- 3R-MoSSe (R3m, rhombohedral): PBE+D3(BJ) volume 18.4 Å³/atom
- half-Heusler ScAuSn: PET-OMAD-S (machine-learned potential) volume 22.0 Å³/atom; vs experimental value: volume 22.04 Å³/atom (diffraction)
- trigonal Te (P3121): PBE+D3(BJ) volume 32.0 Å³/atom; vs experimental value: volume 33.94 Å³/atom (diffraction)
- ordered CsI0.5Br0.5 (P4/mmm, tetragonal): PBEsol volume 51.7 Å³/atom
- Ti4CSe (F222, orthorhombic): PET-MAD-S 1.6 (machine-learned potential) volume 16.3 Å³/atom
- HfZr4Ta3S16 (P3m1): PBE+D3(BJ) volume 20.4 Å³/atom
- LiSbSeS (Cc): PBEsol volume 21.4 Å³/atom
- InGa2Al3P5N (Cm, monoclinic): PBEsol volume 19.2 Å³/atom
- lithium chloride (P63mc, hexagonal): PBE volume 21.1 Å³/atom; vs experimental value: LiCl (Fm-3m): volume 17.00 Å³/atom (diffraction)
- LiTaO3 (Cmcm): MACE-MPA-0 (machine-learned potential) volume 14.8 Å³/atom; vs experimental value: LiTaO3 (R3c): volume 10.57 Å³/atom (293 K, diffraction)
- Li2H4O2BrCl (P21/m, monoclinic): PBEsol volume 11.5 Å³/atom
- In3Al3AsP2Bi3 (Cm, monoclinic): r2SCAN+rVV10 volume 28.9 Å³/atom
- tetragonal lanthanum carbide: PET-OMAD-S (machine-learned potential) volume 16.6 Å³/atom; vs experimental value: volume 16.95 Å³/atom (diffraction)
- aluminium diboride (P6/mmm, hexagonal): PBE volume 8.6 Å³/atom
- tetragonal Nb4N3: PBEsol volume 11.6 Å³/atom
- NBT (R3, rhombohedral): PBEsol volume 11.6 Å³/atom
- Pt6TaGeSi (P-6, hexagonal): PET-OMAD-S (machine-learned potential) volume 15.3 Å³/atom
- CoPdNi (I4mm, tetragonal): MACE-MPA-0 (machine-learned potential) volume 12.6 Å³/atom
- HfSnSe4 (P2/m, monoclinic): PBE+D3(BJ) volume 25.2 Å³/atom
- B2 MnRh: PBEsol volume 13.5 Å³/atom; vs experimental value: volume 14.20 Å³/atom (diffraction)
- PtPdSi2 (Pmc21, orthorhombic): PBE volume 15.2 Å³/atom
- Mn3ZnF8 (P2/m): LDA+U volume 11.7 Å³/atom
- TaNb2V3N6 (P-6, hexagonal): PET-MAD-S 1.6 (machine-learned potential) volume 10.5 Å³/atom
- CaH2O2 (P-3m1): MACE-MPA-0+D3(BJ) (machine-learned potential) volume 10.7 Å³/atom; vs experimental value: volume 10.97 Å³/atom (298 K, diffraction)